Task: estimate the PET-MAD-S 1.6 (machine-learned potential) result for indium vanadium carbide (InVC<sub>2</sub>) (space group #160) (remark: without LO-TO splitting).
Answer: highest phonon wavenumber at q = 0 (without LO–TO splitting) 800 cm⁻¹

Task: estimate the GGA-PBEsol result for sodium gold selenide (NaAuSe) (space group #129) (remark: without LO-TO splitting).
Answer: highest phonon wavenumber at q = 0 (without LO–TO splitting) 171 cm⁻¹

Task: estimate the PET-OMat-S (machine-learned potential) result for CaCoCl5 (space group C2/c) (remark: without LO-TO splitting).
Answer: highest phonon wavenumber at q = 0 (without LO–TO splitting) 330 cm⁻¹

Q: What does GGA-PBEsol give for tetragonal TiH<sub>2</sub> (+0.5% isotropic strain within the (110) plane) (remark: without LO-TO splitting)?
A: The highest phonon wavenumber at q = 0 (without LO–TO splitting) is 1369 cm⁻¹.

Task: estimate the GGA-PBE result for Cd<sub>2</sub>SSe (space group #156) (remark: without LO-TO splitting).
Answer: highest phonon wavenumber at q = 0 (without LO–TO splitting) 248 cm⁻¹

Task: estimate the LDA result for sodium magnesium telluride (Na<sub>2</sub>Mg<sub>3</sub>Te<sub>4</sub>) (space group #215) (remark: without LO-TO splitting).
Answer: highest phonon wavenumber at q = 0 (without LO–TO splitting) 282 cm⁻¹

Q: What does LDA give for Si<sub>2</sub>CGe (space group #122) (+1.5% isotropic strain within the (100) plane) (remark: without LO-TO splitting)?
A: The highest phonon wavenumber at q = 0 (without LO–TO splitting) is 696 cm⁻¹.

Task: estimate the PET-OMat-S (machine-learned potential) result for In<sub>2</sub>Ga<sub>2</sub>N<sub>3</sub>As (space group #160) (remark: without LO-TO splitting).
Answer: highest phonon wavenumber at q = 0 (without LO–TO splitting) 613 cm⁻¹

Task: estimate the GGA-PBE result for CdZnSeTe (space group P3m1) (-1% biaxial strain in the (0001) plane) (remark: without LO-TO splitting).
Answer: highest phonon wavenumber at q = 0 (without LO–TO splitting) 196 cm⁻¹

Task: estimate the PET-OMat-S (machine-learned potential) result for Hf<sub>8</sub>Al<sub>2</sub>C<sub>3</sub>N<sub>3</sub> (space group #156) (remark: without LO-TO splitting).
Answer: highest phonon wavenumber at q = 0 (without LO–TO splitting) 605 cm⁻¹

Q: What does PET-OMat-S+D3(BJ) (machine-learned potential) give for tin molybdenum sulfide (SnMoS<sub>4</sub>) (space group #187) (ε_[0001] = +1.5%, uniaxial) (remark: without LO-TO splitting)?
A: The highest phonon wavenumber at q = 0 (without LO–TO splitting) is 413 cm⁻¹.

Task: estimate the GGA-PBEsol result for Si<sub>3</sub>C (space group #115) (+2.4% isotropic strain within the (001) plane) (remark: without LO-TO splitting).
Answer: highest phonon wavenumber at q = 0 (without LO–TO splitting) 599 cm⁻¹

Q: What does GGA-PBE give for lanthanum bismuth aluminum oxide (LaBiAl<sub>2</sub>O<sub>6</sub>) (space group #155) (remark: without LO-TO splitting)?
A: The highest phonon wavenumber at q = 0 (without LO–TO splitting) is 710 cm⁻¹.

In the lab, Sb2Se3 (orthorhombic Pbnm, Pnma) shows a highest zone-centre phonon of 213.3 cm⁻¹ (single crystal, Raman spectroscopy).
Task: estimate the PBE+D3(BJ) result for rhombohedral Sb2Se3 (space group R-3m) (remark: without LO-TO splitting).
Answer: highest phonon wavenumber at q = 0 (without LO–TO splitting) 207 cm⁻¹

Task: estimate the r²SCAN result for NbBGe<sub>2</sub> (space group #156) (at the lattice parameters of VBGe<sub>2</sub>) (remark: without LO-TO splitting).
Answer: highest phonon wavenumber at q = 0 (without LO–TO splitting) 426 cm⁻¹

Task: estimate the LDA result for magnesium beryllium oxide (MgBeO<sub>2</sub>) (space group #156) (remark: without LO-TO splitting).
Answer: highest phonon wavenumber at q = 0 (without LO–TO splitting) 873 cm⁻¹